Compound  Symmetry  System  Functional  Computed minimum direct band gap [eV]  experimental value
WMoS2Te2  Cm  -0.75% biaxial strain in the (100) plane  GW (G0W0@PBEsol)  1.492  -
SiO2 (silica)  P6_222  -  TPSS  6.143  SiO2 (P42/mnm): optical gap = 8.75 eV (single crystal, 290 K, optical absorption threshold)
Mg2SiO4 (magnesium orthosilicate)  P-3m1  -  DFT-HSE06  4.566  Mg2SiO4 (forsterite, Pnma): band gap = 8.8 eV (298 K, approximate value)
c-boron arsenide  -  -  HSE06@PBE  4.101  smallest direct gap = 4.12 eV (298 K, ellipsometry)
CsRbCa2Cl6  P4/mmm  -  HSE06@PBE  6.829  -
Ga2PAs  Cm  -  HSEsol  1.622  GaP0.5As0.5 (alloy, F-43m): smallest direct gap = 2.04 eV (polycrystal, 1e+17 carriers per cm³, 300 K, electroreflectance)
GaAl4P5  Imm2  -  PBE+D2  1.630  -
Ga3AlO6  Cm  +0.75% [001] uniaxial strain  HSE06@PBE  4.279  Al0.5Ga1.5O3 (alloy, monoclinic beta, C2/m): band gap = 5.15 eV (film, XPS energy loss onset)